Simulation summary

DFT (PBEsol) gives Cd3Ga3Si2SbO14 (P321, No. 150) a cell volume per atom of 12.1 Å^3/atom.
HSE06 hybrid DFT gives LiMgBN2 (I-4m2, No. 119) a cell volume per atom of 12.6 Å^3/atom.
HSE06 hybrid DFT gives Au4Ga3Sb3 (P3m1) a cell volume per atom of 22.1 Å^3/atom.
PET-OMat-S (machine-learned potential) gives RhCu3Al3 (R3m, No. 160) a cell volume per atom of 13.7 Å^3/atom.
vdW-DF-cx gives AuAgBr5 (C2/m, No. 12) (remark: doubtful: it relaxed to a cell whose proportions differ from the given one's by over 8%) a cell volume per atom of 30.8 Å^3/atom.
r2SCAN meta-GGA predicts that NaTiS2 (P-3m1) (at 15 GPa) has a cell volume per atom of 15.5 Å^3/atom. In experiments on NaTiS2 (R-3m) at ambient pressure, the volume is 17.87 Å³/atom (diffraction).
MACE-MPA-0 (machine-learned potential) gives delta-NbNi3 a cell volume per atom of 12.5 Å^3/atom. Measurements on NbNi3 (Pmmn) find a volume of 12.44 Å³/atom (diffraction).
DFT (PBEsol) predicts that Zn2WO4 (C2/c, No. 15) has a cell volume per atom of 13.2 Å^3/atom.
MS0 gives Nb3Pt2 (P63/mmc) a cell volume per atom of 19.0 Å^3/atom.
DFT (PBEsol) gives Zr2CoGe (P21/m, No. 11) (+0.5% equibiaxial strain in (010)) a cell volume per atom of 17.4 Å^3/atom.
PET-OMat-S (machine-learned potential) gives PbAg2AlSe4 (I222) a cell volume per atom of 25.0 Å^3/atom.
r2SCAN meta-GGA predicts that K2SnF6 (Fm-3m, No. 225) has a cell volume per atom of 16.5 Å^3/atom.
PET-OMat-S (machine-learned potential) gives MgCu2GeSe4 (I-4, No. 82) a cell volume per atom of 23.3 Å^3/atom.
r2SCAN meta-GGA predicts that Ru6Cd5P (Immm) (at 20 GPa) has a cell volume per atom of 14.4 Å^3/atom.
r2SCAN meta-GGA predicts that Ti5Nb (Amm2, No. 38) has a cell volume per atom of 17.4 Å^3/atom.
r2SCAN meta-GGA predicts that Ti2RhNiAg2Al2 (Fmm2, No. 42) has a cell volume per atom of 15.1 Å^3/atom.
HSE06+D3(BJ) predicts that cubic NO2 (Im-3) has a cell volume per atom of 13.1 Å^3/atom. When it is measured, the volume is 12.94 Å³/atom (100 K, diffraction).
DFT-LDA gives L12 TiNi3 a cell volume per atom of 10.9 Å^3/atom. Measurements on TiNi3 (P63/mmc) find a volume of 11.67 Å³/atom (diffraction).
r2SCAN+D3(BJ) predicts that CTe2 (P42/mnm, No. 136) has a cell volume per atom of 36.4 Å^3/atom.
r2SCAN meta-GGA predicts that TaAg8 (I4/mmm, No. 139) (at 6 GPa) has a cell volume per atom of 16.7 Å^3/atom.
DFT (PBEsol) predicts that Ti2TaCo (Ama2, No. 40) has a cell volume per atom of 14.7 Å^3/atom.
r2SCAN meta-GGA gives Zn3P2O8 (Cmce) a cell volume per atom of 11.2 Å^3/atom. Measurements on Zn3P2O8 (C2/c) find a volume of 12.80 Å³/atom (diffraction).
HSE06 hybrid DFT gives GeMo2C2Sn (I-4m2, No. 119) a cell volume per atom of 16.6 Å^3/atom.
r2SCAN+rVV10 gives Al2PN (Amm2, No. 38) a cell volume per atom of 15.3 Å^3/atom.
DFT (PBEsol) gives CrSi (P213, No. 198) (-3% uniaxial strain parallel to [110]) a cell volume per atom of 11.6 Å^3/atom. As measured, unstrained CrSi (P213) has a volume of 12.33 Å³/atom (diffraction).
WC predicts that Mg3Hg3Se4Te2 (P3m1) (at 2 GPa) has a cell volume per atom of 28.8 Å^3/atom.
DFT (PBEsol) gives YNbSe4 (I41/a, No. 88) (at 2 GPa) a cell volume per atom of 24.5 Å^3/atom.
MACE-MPA-0 (machine-learned potential) gives Co4FePtNi12 (P-1) a cell volume per atom of 11.3 Å^3/atom.
DFT (PBEsol) predicts that Ti6PtIn (Pm-3) (at 3 GPa) has a cell volume per atom of 16.0 Å^3/atom.
HSE06 hybrid DFT gives Y3Sc3In2N8 (P2/m) a cell volume per atom of 12.8 Å^3/atom.
r2SCAN meta-GGA gives NiAgCu5 (R3m, No. 160) (+2% equibiaxial strain in (0001)) a cell volume per atom of 12.5 Å^3/atom.
r2SCAN meta-GGA gives Fe7Pd9 (I4/mmm, No. 139) (remark: not the ground state) a cell volume per atom of 14.1 Å^3/atom.